ZnAg2SiO4 (Pc), (010) plane strained biaxially by +0.5% by hybrid DFT (HSE06) => calculated energy gap 2.25 eV
TiCo4Al3 (I4/mmm), at 9 GPa by DFT-PBEsol => calculated energy gap 0.00 eV
CBr2O4 (Pna2_1) by DFT (r2SCAN) => calculated minimum direct band gap 2.380 eV
Au4Zr (I4/m), (001) biaxial strain, ε∥ = +2%, ε⊥ = 0 by DFT (LDA) => density of states within about 0.2 eV of the Fermi energy 0.387 states/eV per atom
AlGaN2 (Cm), (100) plane strained biaxially by +0.75% by AM05 => electron band mass 0.24 m0
Pt2NiGe (Fmmm) by DFT (r2SCAN) => lattice parameter a 7.364 Å, cell parameter along the b axis 7.691 Å, lattice constant c 7.848 Å, density ρ 15.59 g/cm3, mean distance to the closest neighbouring atom 2.495 Å
delta-SnAu by RPA@r2SCAN => formation energy per atom -0.12 eV/atom; vs expt.: formation enthalpy = -30.5 kJ/mol, or -0.158 eV per atom (at 273 K, by metal solution calorimetry)
Ba3RhC3N3 (P63/m), +0.8% uniaxial strain along [11-20] by DFT (r2SCAN) => volume per atom 21.7 Å^3/atom
VNbTi2O8 (P2/m), (001) plane strained biaxially by +0.5% by hybrid DFT (HSE06) => magnetic moment 0.17 μ_B/atom
TiTaNbMo6 (P312), +0.75% biaxial strain in the (0001) plane by MACE-MPA-0 (machine-learned potential) => volume per atom 16.3 Å^3/atom
Ba2AgLiTe2F2 (P-4m2), fixed LiAgPb2Te2F2 cell by LMBJ => calculated energy gap 2.75 eV
Ni2CoTa (P4/mmm) by hybrid DFT (HSE06) => calculated energy gap 0.00 eV